Q: What does HSE06 give for Na2ZnO2 (R-3m)?
A: The V/N is 15.0 Å³/atom.

Q: What does LDA give for PdPtFeTa (#119)?
A: The V/N is 14.0 Å³/atom.

Q: What does rVV10 give for TiHfTe6 (#6)?
A: The V/N is 29.3 Å³/atom.

Q: What does r²SCAN+rVV10 give for CoMnTiGe (#216)?
A: The V/N is 11.9 Å³/atom.

Q: What does HSE06+D3 give for bromosilane (#36) (under 2 GPa)?
A: The V/N is 15.1 Å³/atom.

Task: estimate the LDA result for Sb2S2Se (#166) (under 4.5 GPa).
Answer: V/N 21.9 Å³/atom

Task: estimate the r²SCAN result for polar orthorhombic hafnium oxide (#29) (-3% strain applied along the [001] axis).
Answer: V/N 10.8 Å³/atom
Experimentally, unstrained HfO2 (P21/c) has a volume of 11.53 Å³/atom (diffraction).

Q: What does HISS give for Pt4Se3S (#121)?
A: The V/N is 20.7 Å³/atom.

Q: What does PBEsol give for Au3Ti (#166)?
A: The V/N is 17.0 Å³/atom.

Q: What does Hartree-Fock+SOC give for HgLiAgSiSe4 (#82)?
A: The V/N is 27.2 Å³/atom.

Task: estimate the r²SCAN+D3(BJ)+SOC result for Ti3VC2Sn2 (#156).
Answer: V/N 14.3 Å³/atom

Q: What does r²SCAN+rVV10 give for Pb4SSe2Te (R3m) (at 2 GPa)?
A: The V/N is 28.4 Å³/atom.